Simulation summary

| Formula | Symmetry | Functional | Volume [Å³/atom] | measured |
|---|---|---|---|---|
| Y2MnPt9 | P4/mmm | r²SCAN | 16 | - |
| ScTa6Sn6 | P6/mmm | r²SCAN | 21 | - |
| C14H15ClHg2I2N2OS | P-1 | r2SCAN+rVV10 | 13 | - |
| Ni2Bi3Te | C2/m | r²SCAN | 24 | - |
| Mn3Cr2V(PO4)6 | P1 | r2SCAN+U | 12 | - |
| distrontium diborate | Immm | r²SCAN | 16 | Sr2B2O5 (P21/c): volume = 13.58 Å³/atom (diffraction) |
| MnIn6Cl8 | R-3 | r2SCAN+U+rVV10 | 29 | - |
| Cs2CrCl5·4H2O | C2/c | r2SCAN+U | 18 | volume = 18.03 Å³/atom (diffraction) |
| Pd6ZnSi | I4/mmm | r²SCAN | 14 | - |
| Sr3RuO6 | P21/c | r²SCAN | 15 | - |
| La8RhIrPt2 | P2/m | r²SCAN | 33 | - |
| RbCr2HfO8 | C2/m | r2SCAN+U | 18 | - |